[HSEsol] Ni5PSi (P4/mmm): theoretical band gap = 0.00 eV
[DFT (PBEsol)] GaGeSr2 (Amm2): theoretical band gap = 0.00 eV
[DD-r²SCANH] Cd5MgTe6 (C222), shear strain of +1.5% between the [010] and [001] directions: theoretical band gap = 2.13 eV
[DFT (r2SCAN)] TaMoNiPt (Pmmm): theoretical band gap = 0.00 eV
[rev-vdW-DF2] CuAu2NiIn (P3m1), on the lattice of CuAu2AgIn: theoretical band gap = 0.00 eV
[SOGGA] AlF6HgRb (P312): theoretical band gap = 3.21 eV
[PBEsol+DMFT] Ge2LaPt2Ti (P-3m1), keeping the LaScPt2Ge2 lattice: theoretical band gap = 0.00 eV
[PBEsol+DMFT] NiO (R-3m): theoretical band gap = 4.71 eV [measured: band gap = 4.0 eV (powder, O K-edge x-ray emission and absorption)]
[N12] ordered BeSnP0.5As1.5 (C2): theoretical band gap = 0.72 eV
[r²SCAN0] Mg2Si (Fm-3m), +2% uniaxial strain along [111], other dimensions held: theoretical band gap = 1.31 eV [measured: unstrained Mg2Si (Fm-3m): band gap = 0.77 eV (extrapolated to 0 K)]
[GW (G0W0@HSE06)] rhombohedral LaAlO3 (R-3c), +1.5% shear strain between [1-100] and [11-20]: theoretical band gap = 5.42 eV [measured: unstrained LaAlO3 (R-3c): band gap = 5.6 eV (single crystal, optical measurement)]
[TASK] Ba2I2MgO2 (I4/mmm): theoretical band gap = 5.19 eV
[rVV10] N2OS3 (Cc), under 2 GPa: theoretical band gap = 1.98 eV
[HSE06+D3(BJ)] AlH2N (Cm), keeping the GaNH2 lattice: theoretical band gap = 5.66 eV
[hybrid DFT (HSE06)] AsGa (P4_2/mnm): theoretical band gap = 1.32 eV [measured: AsGa (phase not stated): band gap = 1.42 eV (crystalline material)]
[DFT (PBEsol)] AgAsCa (I4/mmm): theoretical band gap = 0.00 eV
[DFT (PBEsol)] BiNa2Te4Y (P2/m): theoretical band gap = 1.37 eV
[DFT-LDA] ordered LiSn0.5Ge0.5S2 (I-42m): theoretical band gap = 1.70 eV
[DFT (PBEsol)] ordered Mg0.75Cd0.25O (P4/mmm): theoretical band gap = 1.29 eV
[DFT-LDA] CaMg2Se3 (Immm), on the lattice of CaMg2S3: theoretical band gap = 2.20 eV
[DFT (PBEsol)] MgS3Zn2 (Imm2), keeping the MgZn2Se3 lattice: theoretical band gap = 1.80 eV
[hybrid DFT (HSE06)] low-pressure BMg3N3, under uniaxial strain of +3% in the [1-100] direction: theoretical band gap = 2.28 eV
[DD-RSH-CAM] half-Heusler GeNiZr: theoretical band gap = 0.51 eV
[hybrid DFT (HSE06)] ordered Mg2PtSn0.5Ge0.5 (P-6m2): theoretical band gap = 0.00 eV